Simulation summary

Pd<sub>6</sub>P (0 1 0) (P2<sub>1</sub>/c); DFT (r2SCAN); surface energy γ 1.42 J/m^2
PbPo (Fm-3m); r2SCAN+rVV10; mean atomic volume 36.3 Å³ per atom; vs observed: volume 35.77 Å³/atom (diffraction)
La<sub>24</sub>GaAl<sub>7</sub>O<sub>48</sub> (Cm); hybrid DFT (HSE06); mean atomic volume 15.5 Å³ per atom
Ti<sub>5</sub>VC<sub>4</sub> (1 0 0) (C2/m); DFT (r2SCAN) (remark: on (100), O next to Ti, H to C and Ti); ΔE‡_diss(H<sub>2</sub>O*, r²SCAN) 0.68 eV; E<sub>TS</sub> for H<sub>2</sub>O dissociation in r2SCAN -0.217 eV